Computed values

Crystal	Symmetry	System	Method	Remark	Result	experiment
PtSe	R3m	-	DFT (LDA)	doubtful: it includes the strain energy of another functional's geometry	formation energy -0.15 eV per atom	-
ScTa5	Cmmm	cell parameters taken from ScMo5	rSCAN	-	theoretical energy gap 0.00 eV	-
MoRu	Pm-3m	-	DFT-HSE06	doubtful	magnetic moment 0.72 μB per atom	-
TiAgCl6	P-1	-	mBEEF	-	magnetic moment 0.12 μB per atom	-
lithium niobate-type ZnGeO3	-	-2% [11-20] uniaxial strain	DFT-PBEsol	without LO-TO splitting	ω_max(Γ) 725 cm-1	-
MgTiO3	Cmcm	-	DFT (LDA)	-	electron band mass 1.05 m_0	-
zinc-blende MgSe	-	biaxial ε∥ = +1.6%, (001) plane	PET-OMat-S+D3(BJ) (machine-learned potential)	-	strain energy 1.516 meV atom⁻¹; average in-plane stress (σxx + σyy)/2 (tensile > 0) 0.571 GPa	-
Li3Ga	Fm-3m	-	MS2	-	atomic volume 15.7 Å³ per atom	-
InGa2AlP4	R3m	-	M08-HX	-	theoretical energy gap 3.83 eV	-
In2Se	P-3m1	-	DFT-PBEsol	-	atomic volume 26.2 Å³ per atom	-
NaAuI2	P6_3/mmc	-	DFT-PBEsol	without LO-TO splitting	ω_max(Γ) 212 cm-1	-
ordered MgSe0.4Te0.6	I-4m2	+0.8% [001] uniaxial strain	SevenNet-0 (machine-learned potential)	-	atomic volume 31.3 Å³ per atom	-
VMoNbS6	Cm	-	r²SCAN+D3(BJ)	-	shortest Nb–neighbor distance in the first coordination shell 2.435 Å; longest Nb bond length in the first coordination shell 2.456 Å	-
Na2Ni2PdSe4	C2/m	-	r²SCAN+rVV10	-	enthalpy of mixing ΔH_mix from the Fmmm end members Na2Pd3Se4 and Na2Ni3Se4 -2.608 meV atom⁻¹	-
KRb3Cl4F4	Amm2	shear strain of +5.4% between the [001] and [100] directions	DFT-r2SCAN	without LO-TO splitting	ω_max(Γ) 428 cm-1	-
Cs2HgSe	Fm-3m	-	mBEEF	-	formation energy -0.89 eV per atom	-
Cd2Zn3Se3TeS	Cm	cell parameters taken from Mg2Zn3Se3TeS	DFT-HSE06	-	theoretical lowest direct bandgap 1.536 eV	-
AlAgCu4	F-43m	-	DFT-HSE06	-	B0 111 GPa	-
RuCoAl2	Fm-3m	-	DFT-PBEsol	-	electrical resistivity at 300 K 5.6 micro-ohm cm	-
ZrWS2Te2	P3m1	at 2 GPa	r²SCAN+rVV10	-	softest optical mode frequency at q = 0 (negative if unstable) 27.21 cm-1	-
NbVAu2	P4/mmm	biaxial ε∥ = -1.5%, (110) plane	HSE03	-	atomic volume 16.1 Å³ per atom	-
Ni2RhAl	P4/mmm	-	DFT-HSE06	doubtful: it relaxed to a cell whose proportions differ from the given one's by over 8%; without LO-TO splitting	ω_max(Γ) 328 cm-1	-
ZrPd6Pt2	Immm	-	DFT-PBEsol	-	atomic volume 15.1 Å³ per atom	-
C54 RuAl2	-	uniaxially strained by +1.5% along [010], zero transverse strain	LAK	-	theoretical energy gap 0.27 eV	unstrained RuAl2 (Fddd): band gap = 0.3 eV (polycrystal, 95% dense, Arrhenius fit of resistivity above 500 K)
FeAl	Imma	at 6 GPa	DFT-HSE06	doubtful: the cells may differ in a second way, such as a distortion that only some of them made, so their differences needn't come from the stated change	magnetic moment 1.15 μB per atom	-
Ga2Al2As3Sb	C2	-	DFT (LDA)	-	softest optical mode frequency at q = 0 (negative if unstable) 74.70 cm-1	-
Al3N2As	I-4m2	-	DFT-PBEsol	-	atomic volume 13.7 Å³ per atom	-
Pt2Ni2CuRu3	Fmmm	biaxial ε∥ = +2%, (001) plane	DFT-PBEsol	-	softest optical mode frequency at q = 0 (negative if unstable) 65.33 cm-1	-
Na2AgAuTe2	P-6m2	-	DFT-r2SCAN	-	formation energy -0.62 eV per atom	-
BaTiIrIn	F-43m	-	N12	doubtful: the cell is unstable against strain in DFT	C11 109.5 GPa; C12 80.06 GPa; C44 -155.7 GPa	-
Mn6N	P-31m	biaxial ε∥ = -1.6%, (0001) plane	DFT-HSE06	-	softest optical mode frequency at q = 0 (negative if unstable) 187.8 cm-1	-
Li2ZnGeTe4	I-42m	-	MACE-MPA-0 (machine-learned potential)	-	formation energy -0.52 eV per atom	-